DFT results

Compound & Symmetry & Case & Theory & Result & measured \\
\hline
FeSi-type PdGa & - & - & GGA-PBEsol & a 4.880 Å; volumetric mass density 10.07 g/cm³; average nearest-neighbour interatomic distance 2.531 Å & a = 4.897 Å (295 K, Guinier powder X-ray diffraction) \\
Zn2SiO4 & I-42m & +0.5% uniaxial strain along [001] & r²SCAN & a 4.726 Å; unit cell dimension c 7.739 Å; volumetric mass density 4.282 g/cm³; average nearest-neighbour interatomic distance 1.730 Å; min. Zn–1NN distance 1.974 Å; longest Zn–neighbour distance in the first coordination sphere 1.974 Å & unstrained Zn2SiO4 (willemite, R-3): density = 3.9 g/cm³ \\
InGa$_3$P$_2$Sb$_2$ & Pm & -4.5% uniaxial deformation along [100] & r²SCAN & a 6.501 Å; b-axis lattice constant 4.162 Å; unit cell dimension c 7.356 Å; volumetric mass density 5.252 g/cm³; average nearest-neighbour interatomic distance 2.444 Å; min. P–1NN distance 2.361 Å & - \\
W$_3$Mo & Ama2 & - & r²SCAN & a 5.059 Å; b-axis lattice constant 7.128 Å; unit cell dimension c 7.130 Å; volumetric mass density 16.73 g/cm³; average nearest-neighbour interatomic distance 2.596 Å & - \\